Task: estimate the DFT-PBEsol result for rock-salt NaCl (Fm-3m).
Answer: B_0 26 GPa
Measurements on NaCl (Fm-3m) find a bulk modulus of 26.6 GPa (4.2 K).

Task: estimate the vdW-DF3-opt2 result for garnet-type Co3Al2Si3O12.
Answer: lattice constant a 11.469 Å
Experimentally, it has a = 11.46 Å (diffraction).

Q: What does rVV10 give for KBO2 (R-3c)?
A: The lattice constant a is 12.790 Å and the lattice parameter c is 7.155 Å.
In experiments on it, a = 12.77, c = 7.35 Å.

Q: What does DFT-r2SCAN give for w-AlN?
A: The highest Γ-point phonon frequency including LO-TO splitting is 924 cm-1.
When it is measured, the zone-centre LO phonon is 910 cm⁻¹.

Q: What does HSE06 with spin-orbit coupling give for rhombohedral GaF3 (based on the r2SCAN crystal structure)?
A: The calculated bandgap is 7.75 eV.
Measurements on it find a band gap of 9.6 eV (rhombohedral).

Q: What does r²SCAN+D3 give for K3SmAs2S8 (C2/c)?
A: The volume per atom is 26.9 Å^3/atom.
Experiment gives it a volume of 27.49 Å³/atom (220 K, diffraction).

Task: estimate the B3LYP result for α-BeCl2 (Ibam) (remark: it relaxed far from the starting structure).
Answer: volume per atom 65.2 Å^3/atom
Measurements on it find a volume of 22.58 Å³/atom (diffraction).

Task: estimate the PET-OMATPES (a learned potential that was trained on r²SCAN), at its own relaxed structure and not DFT's result for CdSiO3 (P2_1/c).
Answer: formation energy from the elements -2.34 eV per atom
As measured, it has a formation enthalpy of -1189 kJ/mol (monoclinic, 298 K).

Task: estimate the PET-OMat, Reuss's bound at 300 K, on a structure that the potential relaxed and DFT didn't result for CeNiC2 (Amm2).
Answer: B_0 142 GPa

Task: estimate the HSE06+D3 result for bcc K.
Answer: G (polycrystalline average) 1.66 GPa, polycrystalline Young's modulus E 4.42 GPa, isotropic Poisson's ratio 0.327, C11 5.0 GPa, C12 3.9 GPa and C13 3.9 GPa
In the lab, K (Im-3m) shows a shear modulus of 1.3 GPa (bcc), a Young's modulus of 3.52 GPa, a Poisson's ratio of 0.35 (bcc), a C11 of 3.69 GPa (single crystal, 298 K) and a C12 of 3.14 GPa (A2, single crystal, 298 K, adiabatic).

Task: estimate the MS2 result for TmZn (Pm-3m).
Answer: C33 102 GPa, C44 51.5 GPa and C66 51.5 GPa
Measurements on it find a C44 of 52.2 GPa (300 K).

Task: estimate the AM05, Reuss's bound, as under hydrostatic pressure result for KAl3(SO4)2(OH)6 (R-3m).
Answer: B_0 46 GPa

Task: estimate the RPA result for MnTiO3-I (using the r2SCAN+U-optimized structure).
Answer: cohesion energy 5.66 eV per atom

Task: estimate the r²SCANh result for Eu3Sb4S9 (Pnma).
Answer: lattice constant a 16.497 Å, lattice constant b 3.965 Å and lattice parameter c 24.231 Å
Experimentally, it has a = 16.495, b = 4.031, c = 23.843 Å (diffraction, on the paper's own axes).

Q: What does LAK give for GdPt2 (Fd-3m)?
A: The lattice constant a is 7.781 Å.
In the lab, it shows a = 7.634 Å (diffraction).

Q: What does r²SCANh give for BiTeCl (P63mc) (on the r2SCAN+rVV10 structure)?
A: The calculated direct band gap is 1.98 eV.
Experiment gives it a band gap of 0.77 eV (an absorption edge that doping may raise slightly, at 5 K, by infrared transmission, on thin flakes).

Q: What does SCAN give for Cs2In2(Te4O10)(TeO3)2 (P-1)?
A: The lattice constant a is 5.821 Å, the lattice constant b is 7.793 Å, the lattice parameter c is 11.332 Å, the unit-cell parameter α is 79.29 deg, the unit cell parameter beta is 89.42 deg and the lattice angle γ is 69.72 deg.

Q: What does r²SCAN+rVV10 give for antifluorite Li2Se (Fm-3m)?
A: The cohesion energy is 3.40 eV per atom.
In experiments on it, the cohesive energy is 224 kcal/mol, or 3.24 eV per atom (298 K).

Task: estimate the r²SCAN+rVV10 result for rhombohedral Sb (R-3m).
Answer: lattice constant a 4.328 Å and lattice parameter c 11.342 Å
Measurements on it find a = 4.3, c = 11.24 Å (A7, hexagonal axes).

Task: estimate the BLYP result for scheelite-type NaIO4 (I41/a).
Answer: volume per atom 15.8 Å^3/atom
Experiment gives it a volume of 14.18 Å³/atom (diffraction).

Task: estimate the DFT (LDA) result for Sn4As3 (R-3m).
Answer: volume per atom 24.0 Å^3/atom
Experiment gives it a volume of 24.76 Å³/atom (diffraction).

Q: What does G0W0@r²SCAN give for AsSeI (P2_1/c) (geometry from r2SCAN plus rVV10 nonlocal correlation)?
A: The calculated direct band gap is 2.30 eV.

Task: estimate the PBE, Reuss's bound, as under hydrostatic pressure result for PbCrO4 (P2_1/c).
Answer: B_0 27 GPa
Experimentally, it has a bulk modulus of 57 GPa (powder, 295 K, X-ray diffraction in a diamond cell).

Task: estimate the HSE06+D3 result for B19 TiPd (Pmma).
Answer: lattice constant a 4.426 Å, lattice constant b 2.770 Å and lattice parameter c 4.781 Å
When it is measured, a = 4.55 Å (powder, X-ray diffraction, on the paper's own axes).

Q: What does HSE06+D3 give for Ruddlesden-Popper Sr2TiO4 (remark: without LO-TO splitting)?
A: The top zone-centre optical mode is 594 cm-1.
Measurements on Sr2TiO4 (I4/mmm) find a highest zone-centre phonon of 578 cm⁻¹ (powder, Raman).

Task: estimate the optB86b-vdW result for calcite-type CoCO3 (remark: in its own antiferromagnetic order).
Answer: net magnetization 0.00 μB per atom

Q: What does DFT-r2SCAN give for PrAlO3 (R-3c)?
A: The lattice constant a is 5.353 Å and the lattice parameter c is 12.996 Å.
Experiment gives PrAlO3 (R-3c) a = 5.334, c = 12.984 Å (neutron powder diffraction).

Task: estimate the DFT-HSE06 result for rhombohedral Sb2Te3.
Answer: formation energy from the elements -0.12 eV per atom
In experiments on it, the formation enthalpy is -56.5 kJ/mol, or -0.117 eV/atom (rhombohedral, 298 K).

Task: estimate the DFT-PBEsol result for V6O13 (C2/m).
Answer: formation energy from the elements -2.42 eV per atom
Experimentally, it has a formation enthalpy of -1062 kcal/mol (298 K).

Task: estimate the DFT-PBE result for L12 NbRh3.
Answer: formation energy from the elements -0.53 eV per atom

Task: estimate the HSEsol result for half-Heusler ZrCoSb (F-43m).
Answer: C33 326 GPa, C44 80.7 GPa and C66 80.7 GPa

Q: What does revPBE give for rutile OsO2?
A: The lattice constant a is 4.533 Å and the lattice parameter c is 3.214 Å.
As measured, OsO2 (P42/mnm) has a = 4.519, c = 3.196 Å (rutile type).